With PBEsol, we obtain for hafnium germanate (HfGeO4) (P-42_1m) (-1.2% biaxial strain in the (001) plane) a lattice parameter a of 4.559 Å, a c of 6.180 Å, a density of 8.148 g/cm³, an average nearest-neighbor distance ⟨dNN⟩ of 1.926 Å, a minimum first-shell coordination distance d_min of Hf of 2.027 Å and a d_max from Hf to its first coordination shell of 2.086 Å. Calculations on Ga3O4 (Fd-3m) with r2SCAN+rVV10 yield an enthalpy of formation of -1.83 eV/atom. Calculations on BaFe2ZrO6 (P4/mmm) with PBEsol (remark: doubtful) yield a maximum spin magnetic moment on a single atom of 1.707 μB. With PBE+D3(BJ), we obtain for In3GaSe4 (P3m1) (+2% uniaxial strain along [11-20], other dimensions held) (remark: doubtful: the gap is so narrow that the bands may be inverted) a mh* (harmonic average over directions) of 0.085 m0. With LDA, we obtain for RuMoSi4 (Cmme) a DOS within ~0.4 eV of EF of 0.186 states/eV per atom. With MACE-MPA-0 (machine-learned potential), we obtain for W4FeNiB4 (C2/m) (-1.5% biaxial strain in the (100) plane) an E(ε) − E(0) of 10.06 meV atom⁻¹ and a mean in-plane stress (negative in compression) of -10.48 GPa. Measurements on GaAlO3 (alloy, R-3c) find a band gap of 6.45 eV (film, XPS energy-loss onset). With PBEsol, we obtain for GaAlO3 (R32) a computed energy band gap of 3.97 eV. With r²SCAN, we obtain for In4B2As3Sb3 (C2) a computed energy band gap of 0.28 eV. Experimentally, unstrained Pd3Fe (Pm-3m) has an ordered moment of 3 μB (for Fe, neutron diffraction). With PBE, we obtain for L12 Pd3Fe (Pm-3m) (+2.4% biaxial strain in the (001) plane) a DOS within ~0.2 eV of EF of 0.933 states/eV per atom, a mean magnitude of the group velocity on the Fermi surface of 2.963 10⁵ m/s, a near-EF spin polarization of -49.36 %, a maximum spin magnetic moment on a single atom of 3.305 μB, an E(ε) − E(0) of 9.002 meV atom⁻¹ and a mean in-plane stress (negative in compression) of 3.759 GPa. Calculations on InGaAl2Sb4 (Pm) with PBEsol yield an enthalpy of formation of -0.09 eV/atom. Measurements on GaSb (F-43m) find a shear modulus of 34 GPa (polycrystal, 298 K). Measurements on GaSb (zincblende, F-43m) find a Young's modulus of 88 GPa (isotropic polycrystal average). With LDA, we obtain for wurtzite GaSb (P63mc) an isotropic shear modulus μ (Hill approximation) of 32.42 GPa, a VRH-averaged elastic modulus E of 80.91 GPa, an elastic constant C11 of 102.7 GPa, an elastic constant C12 of 35.58 GPa, an elastic constant C13 of 21.88 GPa and an elastic constant C33 of 116.8 GPa. Calculations on SrCaZrTiO6 (I-4) (-2% uniaxial strain along [100]) with LDA yield a c of 8.021 Å, a density of 5.077 g/cm³, an average nearest-neighbor distance ⟨dNN⟩ of 2.048 Å, a minimum first-shell coordination distance d_min of Ti of 1.921 Å, a d_max from Ti to its first coordination shell of 1.951 Å and an average lateral strain of 0.535 %. Calculations on CoPtPdMn (Pmmm) (-2.4% uniaxial strain along [010]) with PBE yield a lattice parameter a of 3.778 Å, a lattice parameter b of 3.751 Å, a c of 3.905 Å, a density of 12.47 g/cm³, an average nearest-neighbor distance ⟨dNN⟩ of 2.662 Å and a minimum first-shell coordination distance d_min of Co of 2.662 Å. With LDA, we obtain for Al3PAs2 (Imm2) (-2% uniaxial strain along [010]) a mh* (harmonic average over directions) of 0.279 m0, an E(ε) − E(0) of 3.300 meV atom⁻¹ and a σ_uniaxial (tensile > 0) of -2.476 GPa. With PBEsol, we obtain for CaPd2Si2 (I4/mmm) (at 6 GPa) a DOS within ~0.2 eV of EF of 0.527 states/eV per atom. With PBE, we obtain for Pb2AsTaO6 (Pmm2) (on the lattice of Pb2SbTaO6) a conduction-band effective mass of 0.40 m0.